Calculations on a two-dimensional structure of gallium(II) sulfide (GaS) (+1.5% uniaxial strain in its plane, at right angles to a shortest lattice vector, other dimensions held) with DFT-PBEsol yield a calculated band gap of 2.4 eV. Calculations on a sheet of Sb2Se2Te (-0.8% biaxial strain in its plane) with DFT (LDA) yield a calculated band gap of 0.7 eV. With DFT-PBEsol, we obtain for TiRh2CuAl8 in Cmmm, orthorhombic (+3% uniaxial strain along [001]) a calculated band gap of 0.0 eV. Calculations on trigonal tellurium (+0.75% biaxial strain in the (10-10) plane) with HSE06+D3(BJ) yield a calculated band gap of 0.6 eV. Experimentally, unstrained Te (P3121) has a band gap of 0.33 eV (298 K). Calculations on cubic perovskite CsCdBr3 in Pm-3m (on the lattice of CsGeBr3) with DFT-HSE06 yield a calculated band gap of 1.9 eV. Measurements on unstrained CsCdBr3 (P63/mmc) find an optical gap of 4.1 eV (experimental value quoted from earlier work). Calculations on Ni2PAs in Amm2, orthorhombic (+4.5% uniaxial strain along [010]) with DFT (LDA) yield a calculated band gap of 0.0 eV. With PBE0, we obtain for barium titanate (BaTiO3) in Amm2, orthorhombic a calculated band gap of 4.3 eV. As measured, BaTiO3 (tetragonal perovskite) has a band gap of 3.2 eV (approximate value). With GW (G0W0@PBE), we obtain for wurtzite tin carbide (-0.75% biaxial strain in the (0001) plane) a calculated band gap of 1.3 eV.